Pt (Fm-3m, #225), pressurized to 6 GPa
functional: PBE
theoretical band gap: 0.00 eV
expt.: Pt (Fm-3m) at ambient pressure: band gap = 0 eV (a metal, no gap)

Ta3Sn (Pm-3n, #223)
functional: PBEsol
theoretical band gap: 0.00 eV
expt.: band gap = 0 eV (A15, a metal, no gap)